Simulation summary

[GGA-PBE] α-MnTe in P6_3/mmc, hexagonal: formation energy = -0.17 eV per atom [expt.: formation enthalpy -111.3 kJ/mol, or -0.5768 eV/atom (powder, 298 K, calorimetry)]
[HSE06@PBE] monoclinic ordered Ga0.75Al0.25P in Cm, monoclinic: calculated smallest direct gap = 2.143 eV
[PET-OMat-S (machine-learned potential)] tetragonal CoPtFe6 in P4/mmm, tetragonal: bulk modulus = 165 GPa
[GW (G0W0 from PBE)] CuAu-ordered In0.5Ga0.5P in P-4m2, tetragonal: calculated smallest direct gap = 1.335 eV [expt.: In0.5Ga0.5P (alloy, F-43m): band gap 1.92 eV (298 K, totally disordered alloy, near 1:1 Ga:In)]
[r²SCAN] rock-salt SrTe, -1% uniaxial strain along [111]: energy relative to the unstrained cell = 0.675 meV/atom, uniaxial stress, positive in tension = -0.418 GPa
[PBE+D3(BJ)] hexagonal ordered GaSe0.5S0.5 in P6_3mc, hexagonal, +0.75% biaxial strain in the (0001) plane (remark: doubtful): mean electronic relative permittivity = 7.209, long-wavelength refractive index (mean over directions) = 2.685 [expt.: unstrained GaSe0.5S0.5 (alloy, P63/mmc): electronic permittivity 6.21 (single-oscillator fit of optical refractive index)]
[GGA-PBEsol] Al3NPAs in P3m1, +2.4% uniaxial strain along [0001]: calculated band gap = 0.00 eV
[PBE+D3(BJ)] trigonal ordered SnS1.5Se0.5 in P3m1, trigonal, +1% biaxial strain in the (0001) plane: energy relative to the unstrained cell = 1.868 meV/atom, mean in-plane stress, positive in tension = 1.362 GPa